Simulation summary

Calculations on cubic C(100) with a cubic MgS(100) overlayer with r2SCAN+rVV10 with HSE06 band edges yield a VBM of MgS relative to C of -2.91 eV and a CBM of MgS relative to C of -4.38 eV.
Calculations on tetragonal TaO₂(101) deposited on SnSe(100) [Pnma], fit 2 with r2SCAN+rVV10 yield a shortest nearest-neighbour distance across the interface of 2.48 Å and an interface dipole potential step ΔV of -0.00654 eV.
With r2SCAN+rVV10, we obtain for cubic KMgF₃(100) deposited on cubic C(100), fit 2 a shortest nearest-neighbour distance across the interface of 1.39 Å and an interface dipole potential step ΔV of -0.827 eV.
With r2SCAN+rVV10, we obtain for trigonal MgBr₂(0001) deposited on tetragonal HgCdTe₂(001) [zincblende (100)] a separation work of 0.180 J/m2, a shortest nearest-neighbour distance across the interface of 3.49 Å and an interface dipole potential step ΔV of -0.192 eV.
Calculations on cubic CuI(110) deposited on tetragonal SrS₂(001), fit 3 with r2SCAN+rVV10 yield a separation work of 0.695 J/m2, a shortest nearest-neighbour distance across the interface of 2.19 Å and an interface dipole potential step ΔV of -0.0389 eV.
Calculations on intermetallic WRe₃CoIr₃ (P-6m2, hexagonal) with DFT (r2SCAN) yield a volumetric mass density of 20.26 g cm⁻³, a cohesive energy per atom of 7.19 eV per atom and a total DOS at the Fermi energy of 0.562 per eV per atom.
With r2SCAN+rVV10, we obtain for cubic TbHg(110) deposited on cubic GaP(110) (remark: this method failed a lab check: work of separation) a separation work of 2.12 J/m2.
With r2SCAN+rVV10, we obtain for α-Ti₃AlC₂(0001) deposited on cubic CaS(100) a shortest nearest-neighbour distance across the interface of 2.59 Å and an interface dipole potential step ΔV of 2.60 eV.
When HfO2 (monoclinic, P21/c) is measured, the smallest direct gap is 5.61 eV (powder, 300 K, diffuse reflectance). When HfO2 (phase not stated) is measured, the band gap is 5.8 eV (approximate value). Calculations on cubic hafnium oxide (Fm-3m, cubic) with hybrid DFT (HSE06) yield a calculated smallest direct gap of 5.41 eV and a bandgap calculated with spin–orbit coupling (SOC) of 5.42 eV.
Calculations on cubic RuAl(100)/α-B₆O(10-11) with r2SCAN+rVV10 with HSE06 band edges (remark: this method failed a lab check: a barrier's change between two metals on one substrate) yield a barrier height Φ_Bn of 1.43 eV and a barrier height Φ_Bp of 1.37 eV.
Calculations on a SiH/MoTeS van der Waals heterostructure with HSE06 with r2SCAN's spin-orbit shift yield a calculated E_g(MoTeS) of 1.49 eV and a calculated E_g(SiH) of 2.91 eV.
With r2SCAN+rVV10 with HSE06 band edges, we obtain for rhombohedral Ba₃W₂O₉(11-20) with a tetragonal MgF₂(100) overlayer a VBM of MgF₂ relative to Ba₃W₂O₉ of -4.23 eV and a CBM of MgF₂ relative to Ba₃W₂O₉ of 0.479 eV.
Calculations on the Sn₀.₁₂₅Ge₀.₈₇₅–Ge heterointerface, coherently strained to (001)-oriented Ge₀.₉Sn₀.₁ with HSE06 with spin–orbit coupling yield a CBM of Ge relative to Sn0.125Ge0.875 of 0.137 eV, a VBM of Sn0.125Ge0.875 relative to Ge of 0.0670 eV, a calculated E_g(Sn0.125Ge0.875) of 0.280 eV and a calculated E_g(Ge) of 0.484 eV.
Calculations on fcc Pt(110) deposited on tetragonal AlInP₂(100) [zincblende (110)] with r2SCAN+rVV10 (remark: this method failed a lab check: work of separation) yield a separation work of 3.81 J/m2.
Calculations on the β-Al₀.₂₅In₀.₂₅Ga₁.₅O₃–β-Al₀.₅In₀.₂₅Ga₁.₂₅O₃ heterointerface, coherently strained to (010)-oriented β-Ga₂O₃ with a dielectric-dependent hybrid with spin–orbit coupling yield a CBM of β-Al₀.₅In₀.₂₅Ga₁.₂₅O₃ relative to β-Al₀.₂₅In₀.₂₅Ga₁.₅O₃ of 0.234 eV, a calculated E_g(β-Al₀.₂₅In₀.₂₅Ga₁.₅O₃) of 5.02 eV and a calculated E_g(β-Al₀.₅In₀.₂₅Ga₁.₂₅O₃) of 5.17 eV.
Calculations on a film of Y₃Ge₅ on GaAs(001) with DFT (r2SCAN) yield an interfacial energy per unit area (γ_int) of -0.236 J/m2.